First-principles data

crystal  space group  system  functional  remark  result  lab value
BiTl  Pm3̄m  -  SevenNet-0 (machine-learned potential)  -  formation energy per atom 0.06 eV atom⁻¹  -
Hf2Ru2VN5  I4/mmm  -  DFT (PBEsol)  doubtful: the cells may be in different spin or electronic states, so their differences needn't come from the stated change  density of states within about 0.2 eV of the Fermi energy 0.601 states/eV per atom  -
Fe6GeSi  P4/mmm  -1% biaxial strain in the (001) plane  PW91  -  density of states within about 0.2 eV of the Fermi energy 0.735 states/eV per atom; spin polarization near EF -63.10 %; largest on-site spin moment 2.180 Bohr magnetons  -
ordered ZrGe₀.₅Si₀.₅O₄  Imm2  -  SevenNet-l3i5 (machine-learned potential)  -  volume per atom 11.1 Å³/atom  -
NbS₂  -  two-dimensional crystal  DFT (PBE)  doubtful: it includes the strain energy of another functional's geometry  formation energy per atom -1.06 eV atom⁻¹  -
SnZrPb₂O₆  P4mm  -  DFT (PBEsol)  -  formation energy per atom -2.03 eV atom⁻¹  -
YOCl  Cmme  on the lattice of NdOCl  DFT (PBEsol)  -  calculated bandgap 4.98 eV  -
Ti₂FeAs₂O₁₀  P2₁/c  -  PBE+U  -  length of lattice vector a 7.646 angstrom; unit-cell edge length b 7.719 angstrom; c lattice constant 7.606 angstrom; conventional-cell β 118.4 deg  -
GaN  -  +4.5% biaxial strain in the (0001) plane  DFT (PBE)  doubtful  total (electronic + ionic) dielectric constant 12.7  unstrained GaN (P63mc): static permittivity = 9 (300 K)
ReZnS₄  P2/m  at 6 GPa  DFT (PBEsol)  -  volume per atom 15.8 Å³/atom  -
MgSn3  P63/mmc  -  r2SCAN meta-GGA  doubtful: the k-mesh, or the interpolation on it, may be too coarse  density of states within about 0.2 eV of the Fermi energy 0.515 states/eV per atom  -
cubic ZrSrO₃  -  at 5 GPa  r2SCAN+SOC  -  volume per atom 13.9 Å³/atom  ZrSrO3 (Pnma) at ambient pressure: volume = 13.79 Å³/atom (diffraction)
In₂Sc₂YN₅  R3m  +0.75% uniaxial strain along [1-100]  SevenNet-l3i5+D3(BJ) (machine-learned potential)  -  volume per atom 12.6 Å³/atom  -
PaYO₄  I4₁/amd  +4.5% biaxial strain in the (001) plane  r2SCAN meta-GGA  without LO-TO splitting  maximum zone-center phonon frequency (no LO-TO splitting) 634 cm-1  -
ordered BaZr₀.₅Ti₀.₅O₃  P4/mmm  -  WC  -  calculated smallest direct gap 2.219 eV  -
L12 FePd₃  -  +1.2% biaxial strain in the (001) plane  DFT (PBE)  -  density of states within about 0.2 eV of the Fermi energy 0.854 states/eV per atom; ⟨vF⟩ 3.101 10⁵ m/s; spin polarization near EF -46.72 %; largest on-site spin moment 3.312 Bohr magnetons  unstrained FePd3 (Cu3Au type, Pm-3m): ordered moment = 3.1 μB (for Fe, atomically ordered, neutron diffraction)
MoTi  Cmmm  +1% uniaxial strain along [010], other dimensions held  DFT (PBE)  -  density of states within about 0.2 eV of the Fermi energy 1.212 states/eV per atom; ⟨vF⟩ 4.367 10⁵ m/s; elastic strain energy 0.900 meV atom⁻¹; uniaxial stress σ (positive in tension) 2.493 GPa  -
In₂Au  Fm3̄m  -  DFT (PBE)  -  bulk modulus B0 55 GPa  -
Hf2Ge3O10  C2/m  -  DFT (PBEsol)  -  formation energy per atom -2.18 eV atom⁻¹  -
BiScSb₂Te₆  -  two-dimensional crystal, +1% biaxial strain in its plane  r2SCAN meta-GGA  doubtful  VBM depth below vacuum 5.01 eV  -
SnO₂  P6₂22  -  PET-OMAD-S+D3(BJ) (machine-learned potential)  -  volume per atom 22.1 Å³/atom  SnO2 (P42/mnm): volume = 11.92 Å³/atom (diffraction)
HgZn₅S₆  P3m1  -  DFT (PBEsol)  -  formation energy per atom -0.70 eV atom⁻¹  -
hcp Mg  P63/mmc  at 2 GPa  r2SCAN meta-GGA  -  density of states within about 0.2 eV of the Fermi energy 0.372 states/eV per atom; temperature of fusion (T_fus) 1184 K  Mg (P63/mmc) at ambient pressure: melting point = 923 K (CRC Handbook value)
Cr3Fe3Sn2  P-6m2  -  WC  -  density of states within about 0.2 eV of the Fermi energy 0.716 states/eV per atom; spin polarization near EF 19.71 %; largest on-site spin moment 2.186 Bohr magnetons  -